## orthorhombic NiCoFe14 (Cmmm), -0.5% (001) biaxial strain
GGA-PBE results
N(E) within ~0.4 eV of EF: 0.859 states/eV per atom
spin polarization P close to the Fermi level: -6.02 %
maximum spin magnetic moment on a single atom: 2.531 Bohr magnetons
energy relative to the unstrained structure: 0.771 meV/atom
⟨σ∥⟩ (tension positive): -1.686 GPa

## hexagonal Mo2TaN3 (P-6m2)
LDA (VWN) results
N(E) within ~0.4 eV of EF: 0.404 states/eV per atom

## pyrite iridium oxide, +1% (111) biaxial strain
GGA-PBE results
remark: doubtful
N(E) within ~0.4 eV of EF: 0.620 states/eV per atom

## monoclinic ordered NiGe0.625Si0.375 (Pm)
GGA-PBE results
N(E) within ~0.4 eV of EF: 0.313 states/eV per atom

## hexagonal Laves phase Fe2Ti, -2.4% (0001) biaxial strain
RPBE results
remark: doubtful
N(E) within ~0.4 eV of EF: 1.100 states/eV per atom
spin polarization P close to the Fermi level: -8.94 %
maximum spin magnetic moment on a single atom: 1.767 Bohr magnetons
energy relative to the unstrained structure: 14.96 meV/atom
⟨σ∥⟩ (tension positive): -7.357 GPa
experimental value: Fe2Ti (P63/mmc): ordered moment 1.4 μB (for Fe, the largest, on the 6h site, at 4 K)

## monoclinic TiWHf2O8 (Pm), -2.4% (001) biaxial strain
r2SCAN meta-GGA results
N(E) within ~0.4 eV of EF: 0.255 states/eV per atom
spin polarization P close to the Fermi level: 62.31 %
maximum spin magnetic moment on a single atom: 0.889 Bohr magnetons

## monoclinic SnFe5N6 (C2/m)
DFT-LDA results
N(E) within ~0.4 eV of EF: 0.919 states/eV per atom
spin polarization P close to the Fermi level: -54.65 %
maximum spin magnetic moment on a single atom: 2.861 Bohr magnetons

## hexagonal ordered Hf0.375Zr0.625N (P-6m2), ordered P-6m2 structure with 12% unlike-atom pairs
DFT-LDA results
N(E) within ~0.4 eV of EF: 0.252 states/eV per atom
energy relative to the P-6m2 ordering with 38% unlike pairs: 1.107 meV/atom

## hexagonal pentavanadium trisilicide (P63/mcm)
LAK results
N(E) within ~0.4 eV of EF: 0.641 states/eV per atom
spin polarization P close to the Fermi level: 5.08 %
maximum spin magnetic moment on a single atom: 0.742 Bohr magnetons

## rhombohedral GaMn3Li2O8 (R-3m), 4 GPa
r2SCAN meta-GGA results
N(E) within ~0.4 eV of EF: 0.195 states/eV per atom
spin polarization P close to the Fermi level: -77.26 %
maximum spin magnetic moment on a single atom: 2.551 Bohr magnetons

## monoclinic VZr3Hf2N6 (C2), +1.5% uniaxial strain parallel to [010]
GGA-PBEsol results
N(E) within ~0.4 eV of EF: 0.382 states/eV per atom
energy relative to the unstrained structure: 2.529 meV/atom
stress along the uniaxial loading direction (positive for tension): 4.786 GPa

## magnetite (iron(II,III) oxide)
GGA-PBEsol results
N(E) within ~0.4 eV of EF: 0.497 states/eV per atom
spin polarization P close to the Fermi level: -65.22 %
maximum spin magnetic moment on a single atom: 3.480 Bohr magnetons
experimental value: ordered moment 3.82 μB (for Fe, A site, polarized neutron diffraction)